Calculated properties

Compound & Space group & System & Method & Remark & Result & expt. \\
\hline
(0001) Ti1 Zn3 surface & P6$_3$/mmc & film thickness 4.3 Å & PBEsol+DMFT & - & calculated band gap 0.0 eV & - \\
Bi2 Te3 & Pnma & - & HSE06+D3 & - & volume 35 Å³ per atom & Bi2 Te3 (R-3m): volume 33.87 Å³/atom (diffraction) \\
Ge2 Ir3 Sc3 Si1 & P31m & Cu$_\text{Ir}$, sublattice concentration 1/9 & r2SCAN+SOC & - & density of states within about 0.4 eV of the Fermi level 0.358 states/eV per atom & - \\
(001) Cd1 O3 Sn1 surface & Pnma & film thickness 11.0 Å & HSE03 & doubtful: it includes the strain energy of another functional's geometry & surface energy 1.2 J/m² & - \\
Al1 Ga5 Te6 & Cm & - & r2SCAN+D3(BJ) & - & hole mass (harmonic mean over directions) 0.247 m_e; shear modulus (Hill average) 16.75 GPa; Young's modulus (Hill average) 41.14 GPa; energy of mixing from GaTe and AlTe in the R-3m structure -4.644 meV/atom; Poisson's ratio (Hill average) 0.229 & - \\
Hg1 Mg1 S2 & - & (010)-cut slab, film thickness ~9 Å, plane indexed on the ordered lattice, Zn replacing the outermost Hg atoms & HSE06 & - & calculated smallest direct gap 2.912 eV & - \\
(010) Al2 C3 Th2 surface & Pnnm & film thickness 17.3 Å & optB86b-vdW & doubtful: it includes the strain energy of another functional's geometry & surface energy 2.3 J/m² & - \\
Au1 Fe2 Pt1 & - & (110)-cut slab, roughly 8 Å in thickness, outermost Au sites occupied by Ag & PBEsol & - & work function 4.8 eV & - \\
ScTi4In5 & P4/mmm & - & vdW-DF-cx & doubtful & net magnetic moment 0.0 μB per atom & - \\
Ge1 Pt9 Ti2 & P4/mmm & - & HSE06 & - & density of states within about 0.4 eV of the Fermi level 0.263 states/eV per atom & - \\
(100) Co3 Pd1 surface & I4/mmm & film thickness 3.6 Å & PBEsol & - & net magnetic moment 1.5 μB per atom & - \\
Au1 Ca3 Pd2 & P4/mmm & - & PBEsol & - & volume 21 Å³ per atom & - \\
(110) Ta1 Zn8 surface & I4/mmm & film thickness 11.6 Å & HISS & doubtful: it includes the strain energy of another functional's geometry & surface energy 0.9 J/m² & - \\
Br6 Li2 Mn1 Tl1 & P-1 & neutral V$_\text{Br}$ (site 2 of 3), supercell size: 30 atoms & r2SCAN & - & net spin moment of the cell 13 μB; largest spin moment on one atom 4.234 μB & - \\
Ga2 Mg1 Te4 & C2 & - & HSE06 & - & volume 33 Å³ per atom & - \\
Pd2 Sc1 Y1 & - & (110)-cut slab, roughly 7 Å in thickness, outermost Pd sites occupied by Pt & MS-B86bl & - & density of states within about 0.2 eV of the Fermi level 0.638 states/eV per atom & - \\